Calculated properties

| formula | symmetry | case | theory | calculated energy gap [eV] | measured |
|---|---|---|---|---|---|
| β-PdCu | - | - | PBE | 0.00 | band gap = 0 eV (metallic, no gap) |
| BaSc2ZrO6 | P4/mmm, No. 123 | fixed BaAl2ZrO6 cell | HSE03 | 2.36 | - |
| GeSc2Te4 | - | sheet, +2.4% biaxial strain in its plane | LDA | 0.00 | - |
| SnWSeTe3 | P3m1, No. 156 | under 2 GPa | LDA | 0.00 | - |
| ZrHfFe4 | F-43m, No. 216 | - | PBEsol | 0.00 | - |
| MgZnTe2 | P3m1 | on the lattice of MgMnTe2 | PBEsol | 1.21 | - |
| CdZnTe2 | Pmc2_1, No. 26 | - | PBE+D3(BJ) | 0.76 | - |
| Os2P2NCl | Pc, No. 7 | - | HSE06@PBE | 0.83 | - |
| BaSr2Ti3O9 | P-3m1 | +2% biaxial strain in the (11-20) plane | PBE | 1.71 | - |
| ScTi3N4 | Pm-3m | +2% biaxial strain in the (001) plane, other dimensions held | PBE | 0.00 | - |
| SnMgO2 | P4mm | at 4 GPa | PBEsol | 1.04 | - |
| BaSrRu2O6 | Fm-3m, No. 225 | (111) plane strained biaxially by -1.5% | LDA | 0.00 | - |
| W2SSe3 | P3m1, No. 156 | uniaxial [1-100] strain of +0.75% | GW (G₀W₀@PBEsol) | 1.29 | - |
| SiO2 | C222_1, No. 20 | - | GW (G₀W₀@PBE) | 8.79 | SiO2 (P3221): optical gap = 9.65 eV (low-loss EELS onset) |
| Sr2Ga3Al5 | P2, No. 3 | uniaxial [001] strain of -1.2% | optB88-vdW | 0.00 | - |
| GeMoAs2F4 | Amm2, No. 38 | - | PBE+D2 | 0.83 | - |